DFT results

TiSiO4 in F-43m, on the lattice of HfSiO4 by PBEsol -> calculated smallest valence-to-conduction band gap at the same k-point 3.690 eV
Cu2CdSnO4 in C2/m, -1.5% biaxial strain in the (001) plane by HSEsol -> calculated smallest valence-to-conduction band gap at the same k-point 1.895 eV
tetragonal ordered Si0.5Ge0.25Sn0.25 in P-4m2 by GW (G0W0@PBE) -> calculated smallest valence-to-conduction band gap at the same k-point 0.654 eV
In3GaSe3S, sheet, +1.5% biaxial strain in its plane by LDA -> calculated smallest valence-to-conduction band gap at the same k-point 1.214 eV
tetragonal Ge2ZrTiO6 in P4mm by WC -> calculated smallest valence-to-conduction band gap at the same k-point 2.464 eV
cubic tricesium antimonide in Fm-3m, -2.4% [110] uniaxial strain by PBE -> calculated smallest valence-to-conduction band gap at the same k-point 1.163 eV [measured: unstrained Cs3Sb (alloy, Fd-3m): band gap 1.6 eV (300 K)]
trigonal ordered MoS0.5Se1.5 in P-3m1 by GFN1-xTB (tight binding) (remark: doubtful: it relaxed to a cell whose proportions differ from the given one's by over 8%) -> calculated smallest valence-to-conduction band gap at the same k-point 1.142 eV
Be3CdS3Se in R3m, on the lattice of Be3ZnS3Se by r²SCANh -> calculated smallest valence-to-conduction band gap at the same k-point 2.486 eV
HfSi2O6 in C222, on the lattice of TiSi2O6 by HSEsol -> calculated smallest valence-to-conduction band gap at the same k-point 6.915 eV
orthorhombic K2LiVS4 in Fddd by HSE06 -> calculated smallest valence-to-conduction band gap at the same k-point 2.572 eV
orthorhombic KCu2TaSe4 in Ama2, -2% biaxial strain parallel to (010) by PBEsol -> calculated smallest valence-to-conduction band gap at the same k-point 1.467 eV
Na2NiO2 in Immm, +3% uniaxial strain along [100] by B3LYP -> calculated smallest valence-to-conduction band gap at the same k-point 3.902 eV
orthorhombic ordered Zr0.25Ti0.75O2 in C222, +0.5% [010] uniaxial strain by PBE -> calculated smallest valence-to-conduction band gap at the same k-point 2.252 eV
BaSrTiSnO6 in F-43m, -4.5% biaxial strain in the (001) plane, other dimensions held by PBEsol -> calculated smallest valence-to-conduction band gap at the same k-point 3.543 eV
monoclinic ordered Hf0.5Zr0.5O2 in P2_1/c by HSE06@PBE -> calculated smallest valence-to-conduction band gap at the same k-point 5.691 eV
trigonal BaMg2P2 in P-3m1, +2.4% biaxial strain parallel to (10-10) by HSE06@PBE -> calculated smallest valence-to-conduction band gap at the same k-point 2.294 eV
ordered HfS0.5Se1.5, nanosheet by HSE06 -> calculated smallest valence-to-conduction band gap at the same k-point 1.531 eV
orthorhombic BaSrZr2O6 in Amm2, +1.5% biaxial strain parallel to (001) by HSE06@PBE -> calculated smallest valence-to-conduction band gap at the same k-point 5.299 eV
trigonal ScGe2SbTe5 in P3m1, -1.5% biaxial strain parallel to (0001) by HSEsol -> calculated smallest valence-to-conduction band gap at the same k-point 0.662 eV
MgTa2O6 in P42/mnm, +1.6% uniaxial strain along [001], other dimensions held by HSE06@PBE -> calculated smallest valence-to-conduction band gap at the same k-point 4.794 eV [measured: unstrained MgTa2O6 (P42/mnm): band gap 4.28 eV (absorption edge in optical transmission)]
rhombohedral InF3 (indium trifluoride) in R-3c by GLLB-SC -> calculated smallest valence-to-conduction band gap at the same k-point 7.655 eV [measured: band gap 8.2 eV]
trigonal ordered Hf0.5Ti0.5O2 in P-3m1 by HSEsol -> calculated smallest valence-to-conduction band gap at the same k-point 5.020 eV
MgSn5O6 in Cm, at 3 GPa by r²SCAN+D3(BJ) -> calculated smallest valence-to-conduction band gap at the same k-point 1.112 eV
cubic Na3NbS4 in P-43m by HSE06@PBE -> calculated smallest valence-to-conduction band gap at the same k-point 4.295 eV
w-boron nitride in P6_3mc, +1% [0001] uniaxial strain by PBE+D3(BJ) -> calculated smallest valence-to-conduction band gap at the same k-point 8.238 eV [measured: BN (hexagonal (layered), P63/mmc): smallest direct gap 6.42 eV (film, 300 K, photocurrent excitation spectroscopy)]
SnSe2 (stannic selenide), nanosheet, biaxial in-plane strain ε = +2.4% by HSE06@PBE -> calculated smallest valence-to-conduction band gap at the same k-point 1.729 eV
rhombohedral GeBi2P2I2 in R-3m, with the lattice vectors of GeBi2As2I2 by rev-vdW-DF2 -> calculated smallest valence-to-conduction band gap at the same k-point 0.253 eV
hexagonal BiBr3 (bismuth(III) bromide) in P6_322, -4.5% biaxial strain parallel to (0001) by HSE06@PBE -> calculated smallest valence-to-conduction band gap at the same k-point 2.848 eV
rhombohedral NaNbO3 (sodium metaniobate) in R3m by PBE0@PBE -> calculated smallest valence-to-conduction band gap at the same k-point 5.949 eV [measured: NaNbO3 (Pbcm): smallest direct gap 4.45 eV (295 K, spectroscopic ellipsometry)]
Cd4PTe2Br in Pmm2, +2.4% uniaxial strain along [100], other dimensions held by HSE03 -> calculated smallest valence-to-conduction band gap at the same k-point 0.947 eV
WSSe, sheet by HSE06@PBE -> calculated smallest valence-to-conduction band gap at the same k-point 2.150 eV
rhombohedral Li3AlH6 (trilithium hexahydroaluminate) in R-3, uniaxial [0001] strain of +3%, laterally clamped by HSE06@PBE -> calculated smallest valence-to-conduction band gap at the same k-point 4.831 eV